Task: estimate the r2SCAN result for monoclinic Cu4In3AlO8 (space group P2/m) (+1% uniaxial strain along [001], other dimensions held).
Answer: mean distance to the nearest neighbour 1.919 Å, shortest distance from Cu to its first shell of neighbours 1.852 Å and longest distance from Cu to its first shell of neighbours 1.862 Å

Task: estimate the r2SCAN result for orthorhombic Na3VO4 (space group Pmn21).
Answer: largest spin moment on one atom 0.000 μB

In the lab, unstrained MgSiN2 (Pna21) shows a static permittivity of 9.5 (powder).
Task: estimate the PBE result for trigonal MgSiN2 (space group P3m1) (+1.5% biaxial strain in the (0001) plane).
Answer: static permittivity 10.2

Q: What does PET-OMAD-S (machine-learned potential) give for monoclinic Ta3WC4 (space group C2/m) (+3% biaxial strain in the (001) plane)?
A: The energy relative to the unstrained cell is 31.19 meV/atom and the mean in-plane stress, positive in tension is 15.17 GPa.

Q: What does PBE give for monoclinic InAlGaSb3 (space group Cm)?
A: The density is 4.964 g/cm³, the mean distance to the nearest neighbour is 2.721 Å, the lattice constant a is 16.66 Å, the lattice constant b is 4.484 Å, the lattice constant c is 10.74 Å and the β of the conventional cell is 105.9 °.

Experimentally, MgO (Fm-3m) has a volume of 9.34 Å³/atom (296 K, diffraction).
Task: estimate the CHGNet 0.3.0 (machine-learned potential) result for MgO (space group P42/mnm).
Answer: volume 13.0 Å³/atom

Q: What does r2SCAN+D4 give for monoclinic In2O3 (space group C2/m) (-2% biaxial strain in the (100) plane) (remark: doubtful)?
A: The hole mass (harmonic mean over directions) is 3.084 m_e.

Q: What does PET-OMat-S (machine-learned potential) give for tetragonal Hf4TiGeSi2O16 (space group P-4m2)?
A: The bulk modulus is 208 GPa.

As measured, Al0.5Ga1.5O3 (alloy, monoclinic beta, C2/m) has a band gap of 5.15 eV (film, XPS energy loss onset).
Q: What does PBEsol give for rhombohedral Ga3AlO6 (space group R3) (+1.5% uniaxial strain along [0001])?
A: The theoretical band gap is 3.22 eV.

Task: estimate the PBE result for hexagonal RbCa4AsO3 (space group P-6m2) (on the lattice of KCa4AsO3).
Answer: hole mass (harmonic mean over directions) 2.149 m_e

Q: What does PET-OMat-S (machine-learned potential) give for rhombohedral TaNbC2 (space group R-3m) (-1.5% biaxial strain in the (0001) plane)?
A: The energy relative to the unstrained cell is 8.405 meV/atom and the mean in-plane stress, positive in tension is -8.162 GPa.

Task: estimate the PET-OMAD-S (machine-learned potential) result for rhombohedral Zr2HfNb2N5 (space group R3m).
Answer: bulk modulus 258 GPa